PBEsol predicts that La2RuAlO6 in #123 (external pressure of 12 GPa) has a near-Fermi-level density of states (DOS, window half-width ≈ 0.2 eV) of 0.335 states/eV per atom.
LDA predicts that manganese diiodide in #12 has a largest single-site spin moment (m_max) of 4.348 μ_B and a direction-averaged hole mass mh (harmonic mean) of 0.621 m₀. Measurements on MnI2 (hexagonal, P-3m1) find an ordered moment of 4.6 μB (for Mn, neutron diffraction).
PBEsol predicts that TiNbGe2 in #38 has a density of states at the Fermi energy of 0.457 states/eV per atom and a Fermi velocity averaged over the Fermi surface of 5.609 10⁵ m/s.
r2SCAN predicts that LiBiO2 in #166 has a direction-averaged hole mass mh (harmonic mean) of 1.181 m₀.
r2SCAN predicts that ZrTiVN3 in P3m1 (+0.8% uniaxial strain along [1-100]) has a mean transverse strain ε_trans of -0.211 %.
revPBE+D3(BJ) gives SnSi3C2Ge2 in P3m1 a calculated band-gap energy of 0.00 eV.
LDA gives SrEuCuO4 in #107 a magnetization M of 0.87 μB/atom.
PBEsol gives AgCu3Co2Sn2 in #160 an E_f of 0.16 eV atom⁻¹.
r2SCAN predicts that a sheet of InSe has a calculated minimum direct band gap of 2.010 eV.
PBEsol predicts that Ga3YN4 in #156 (remark: without LO-TO splitting) has a highest-frequency Γ mode without LO–TO splitting of 719 cm-1.
WC predicts that ordered Ga0.6Al0.4P in #119 has a direction-averaged hole mass mh (harmonic mean) of 0.248 m₀.
LDA gives cubic zirconium oxide a cell volume per atom of 10.5 Å3/atom. As measured, it has a volume of 11.34 Å³/atom (diffraction).